Fe2BP3O12 (space group P63/m), on the r2SCAN+U structure; r2SCANh; calculated minimum direct band gap: 3.61 eV
BIBO (BiB3O6); PBE0; calculated Eg: 6.16 eV; vs experiment: band gap = 4.55 eV (single crystal)
defect chalcopyrite ZnIn2Te4; RPBE; length of lattice vector a: 6.378 Å; lattice parameter c: 12.869 Å; vs experiment: a = 6.122, c = 12.24 Å (defect chalcopyrite, 298 K)
Bi2I4O13 (space group P2_12_12_1); r²SCAN; energy required to separate the solid into free neutral atoms: 3.07 eV atom⁻¹
NaCl-type SnTe; RPBE (remark: negative for an imaginary frequency, so the structure is unstable in this method; without LO-TO splitting); highest phonon wavenumber at q = 0 (without LO–TO splitting): -55 cm^-1; vs experiment: zone-centre TO phonon = 3.2 meV (rock salt, 4 K)
Ru; r²SCAN; lattice parameter c: 4.260 Å; vs experiment: a = 2.704, c = 4.281 Å (293 K)
hexagonal YMnO3 (space group P6_3cm); BLYP; formation energy from the elements: -2.83 eV atom⁻¹
MnNi (space group P4/mmm); RPBE; formation energy from the elements: -0.21 eV atom⁻¹
Mo5Ge3 (space group P6_3/mcm); RPBE; formation energy from the elements: 0.01 eV atom⁻¹
cubic Laves phase NbCr2; BLYP; formation energy from the elements: -0.01 eV atom⁻¹; vs experiment: formation enthalpy = -20.9 kJ/mol
Na5Al3F14 (space group P4/mnc); r2SCAN+rVV10; energy required to separate the solid into free neutral atoms: 4.89 eV atom⁻¹
Sm4GaSbS9 (space group Aea2); vdW-DF-cx; length of lattice vector a: 13.595 Å; lattice parameter b: 13.881 Å; lattice parameter c: 14.110 Å; vs experiment: a = 13.64, b = 13.983, c = 14.166 Å (293 K, diffraction, on the paper's own axes)
Cr3Ir (space group Pm-3n); AM05; spin magnetic moment μS on the chromium atom: 0.00 μ_B
KCu3S2 (space group C2/m); LAK; length of lattice vector a: 14.801 Å; lattice parameter b: 3.965 Å; lattice parameter c: 8.391 Å; ∠(a, c): 114.53 °; vs experiment: a = 14.773, b = 3.946, c = 8.182 Å (single crystal, X-ray diffraction, on the paper's own axes)
Cs2CdGe3Se8 (space group P2_12_12_1); r²SCAN; length of lattice vector a: 7.789 Å; lattice parameter b: 13.163 Å; lattice parameter c: 18.028 Å; vs experiment: a = 7.705, b = 12.682, c = 17.821 Å (293 K, diffraction, on the paper's own axes)
rock-salt TaC (space group Fm-3m); HSEsol; formation energy from the elements: -0.76 eV atom⁻¹; vs experiment: formation enthalpy = -140 kJ/mol (NaCl-type)